When K2WO4 (C2/m) is measured, a = 12.39, b = 6.105, c = 7.56 Å (crystal structure determination, on the paper's own axes). When unstrained K2WO4 (monoclinic, C2/m) is measured, the density is 4.208 g/cm³.
Task: estimate the PBEsol result for K2WO4 (C2/m) (+1.6% biaxial strain in the (001) plane).
Answer: lattice parameter a 12.52 Å, length of lattice vector b 6.198 Å, cell parameter along the c axis 7.512 Å, D_calc 4.160 g cm⁻³, mean nearest-neighbour (NN) spacing 2.031 Å and min. O–1NN distance 1.786 Å

In the lab, NaN3 (C2/m) shows a = 6.211, b = 3.658, c = 5.323 Å (on the paper's own axes). In the lab, NaN3 (F5_1, trigonal, R-3m) shows a density of 1.846 g/cm³.
Q: What does PBEsol give for NaN3 (C2/m)?
A: The lattice parameter a is 6.242 Å, the length of lattice vector b is 3.655 Å, the cell parameter along the c axis is 5.354 Å, the D_calc is 1.869 g cm⁻³, the mean nearest-neighbour (NN) spacing is 1.506 Å and the β (conventional cell) is 108.9 deg.

Task: estimate the PBE result for MgZnW2O8 (P2) (at 4 GPa).
Answer: lattice parameter a 4.692 Å, length of lattice vector b 5.718 Å, cell parameter along the c axis 4.941 Å, D_calc 7.332 g cm⁻³, mean nearest-neighbour (NN) spacing 1.884 Å and min. Zn–1NN distance 2.028 Å

Q: What does PBE give for a 2D sheet of HfNPPb?
A: The lattice parameter a is 3.535 Å, the mean nearest-neighbour (NN) spacing is 2.406 Å, the geometric thickness (center to center of the outermost atoms) is 4.274 Å, the min. P–1NN distance is 2.703 Å and the first-shell P bond distance (max.) is 2.838 Å.